DFT results

## PtSrH4 (Immm, #71)
r2SCAN+rVV10 results
bulk modulus: 45 GPa

## Ta2NaKO6 (Fm-3m, #225)
r2SCAN results
V/N: 12.5 Å³/atom

## PdFe2NiO6 (R3, #146)
r2SCAN+U results
magnetization M: 0.80 Bohr magnetons per atom

## Pt2CuCaO6 (Cmmm, #65), temperature: 300, mass of: Ca, mass: 137.3
Boltzmann equation in r2SCAN+U, with Ca's mass set to 137.3 results
remark: without scattering by spins
orientation-averaged phonon thermal conductivity at 300 K from the Boltzmann transport equation using r²SCAN+U and a modified mass for one element: 34.96 W/mK
maximum directional κ_lat at T = 300 K from the phonon BTE with r²SCAN+U force constants and an artificial mass for one element: 52.24 W/mK
lattice thermal conductivity along the least conductive direction at 300 K (BTE, r2SCAN+U, atomic mass of one element modified): 25.46 W/mK
lattice thermal conductivity anisotropy ratio κ_max/κ_min at 300 K (BTE, r2SCAN+U, one element's mass changed): 2.05
average isotopically pure lattice thermal conductivity at 300 K (BTE, r2SCAN+U, atomic mass of one element modified): 36.22 W/mK
a-axis phonon thermal conductivity κph at T = 300 K (Boltzmann transport, r2SCAN with Hubbard U, one element's mass artificially changed): 27.18 W/mK

## Sr3LaBi3 (R3c), temperature: 600, bands: hse06, carriers: electrons, doping: 19
r2SCAN's bands fitted to HSE06's (with spin-orbit coupling) results
Eg of the adopted band structure in HSE06 with spin-orbit interaction: 0.17 eV

## BeZnS2 (R3m, #160)
r2SCAN+rVV10 results
V/N: 16.8 Å³/atom

## LiNO3 (R-3c, #167)
r2SCAN results
V/N: 9.5 Å³/atom

## CuCd2InSe4 (I-42m)
r2SCAN+rVV10 results
calculated band gap Eg: 0.29 eV
lab value: CuCd2InSe4 (alloy, F-43m): band gap = 1.05 eV

## ScGeSbTe4 (Pnma, #62)
perturbation theory (r2SCAN) results
high-frequency dielectric constant used as input to AMSET: 15.7

## Al5Au3Y2 (Ibam, #72)
r2SCAN results
V/N: 19.4 Å³/atom

## (NH4)3PbBiGe2Te4F4 (R3m)
optB86b-vdW results
calculated band gap Eg: 1.03 eV

## AlN
r2SCAN results
high-frequency dielectric constant ε∞ (r2SCAN): 4.20
lab value: electronic permittivity = 4.6